CdIn2SiAs3P (space group Cm) / PET-OMAD-S (machine-learned potential) / volume: 25.2 Å³ per atom
rhombohedral GaIn4P3Sb2 (space group R3m), (11-20) biaxial strain, ε = +1.6% / PET-OMAD-S (machine-learned potential) / volume: 28.2 Å³ per atom
Pd2CuAl (space group P4/mmm) / r2SCAN+rVV10 / volume: 13.4 Å³ per atom
trigonal CV2 (space group P-3m1), +1.2% [11-20] uniaxial strain / HISS / volume: 10.3 Å³ per atom [expt.: unstrained CV2 (Pbcn): volume 10.99 Å³/atom (diffraction)]
rhombohedral AlGa3As2Sb2 (space group R3m), +1% [1-100] uniaxial strain / DFT (PBEsol) / volume: 25.8 Å³ per atom
monoclinic CaGe4O9 (space group C2) / rigid-ion Morse (force field) / volume: 12.8 Å³ per atom
monoclinic ZnCdMgO3 (space group P21/m) / DFT (r2SCAN) / volume: 10.7 Å³ per atom
orthorhombic Rb4CsCl5 (space group Immm) / hybrid DFT (HSE06) / volume: 38.3 Å³ per atom
CsRb5C2O6F2 (space group Pm) / hybrid DFT (HSE06) / volume: 20.0 Å³ per atom
monoclinic PtNi3Nb2 (space group C2) / PET-OMat-S (machine-learned potential) / volume: 14.0 Å³ per atom
orthorhombic Sn3Si6C (space group Imm2), (001) biaxial strain, ε = +3% / hybrid DFT (HSE06) / volume: 22.4 Å³ per atom
Ba2RuCuN (space group P4/mmm) / DFT (PBEsol) / volume: 23.7 Å³ per atom
InGa (space group P-6m2) / vdW-DF3-opt1 / volume: 22.6 Å³ per atom
rhombohedral MgHg3Se2Te2 (space group R3m) / PET-MAD-S 1.6 (machine-learned potential) / volume: 31.9 Å³ per atom
tetragonal RhMoZrHf (space group P4mm) / DFT (PBEsol) / volume: 17.4 Å³ per atom
cubic silicon (Si) (space group Ia-3), P = 1.5 GPa / SCC-DFTB (tight binding) / volume: 18.2 Å³ per atom [expt.: Si (Ia-3) at ambient pressure: volume 18.26 Å³/atom (diffraction)]
orthorhombic silicon carbide (SiC) (space group Cmmm) / r2SCAN+D3(BJ) / volume: 14.3 Å³ per atom [expt.: SiC (24-layer polytype, R3m): volume 10.37 Å³/atom (diffraction)]
orthorhombic IrNiRu2Sr2As4 (space group C222) / DFT (PBEsol) / volume: 19.1 Å³ per atom
tetragonal SnMoS4 (space group I-4) / DFT-LDA / volume: 25.4 Å³ per atom
rhombohedral Cu4W (space group R-3m) / EAM (force field) / volume: 13.6 Å³ per atom
orthorhombic MoVTi2Si4 (space group Pmm2) / PET-OMat-S (machine-learned potential) / volume: 14.5 Å³ per atom
orthorhombic Nb6TiZr2 (space group Fmmm) / vdW-DF3-opt2 / volume: 18.6 Å³ per atom
hexagonal Cu2Ca2PAs (space group P-6m2) / hybrid DFT (HSE06) / volume: 19.4 Å³ per atom
chalcopyrite magnesium germanium arsenide, P = 2 GPa / PET-MAD-S 1.6+D3(BJ) (machine-learned potential) / volume: 23.6 Å³ per atom
rhombohedral ZnCdMgS3 (space group R3m) / PET-OMAD-S (machine-learned potential) / volume: 22.1 Å³ per atom
tetragonal Sn2GaAg (space group P4/mmm) / DFT (r2SCAN) / volume: 22.4 Å³ per atom
cubic Nb3Ti (space group Fm-3m) / MACE-MPA-0 (machine-learned potential) / volume: 18.0 Å³ per atom
monoclinic Ga3Y4Si (space group Cm) / DFT (r2SCAN) / volume: 23.3 Å³ per atom
rhombohedral LuNaTe2 (space group R-3m) / DFT (r2SCAN) / volume: 30.6 Å³ per atom
trigonal Hg3Cd3Se5Te (space group P3m1) / AM05 / volume: 29.9 Å³ per atom
stannite copper cadmium germanium selenide, (001) biaxial strain, ε = -1.2% / PET-OMAD-S (machine-learned potential) / volume: 22.4 Å³ per atom
tetragonal barium orthosilicate (Ba2SiO4) (space group I4/mmm) / r2SCAN+D3(BJ) / volume: 13.8 Å³ per atom [expt.: Ba2SiO4 (Pnma): volume 15.84 Å³/atom (diffraction)]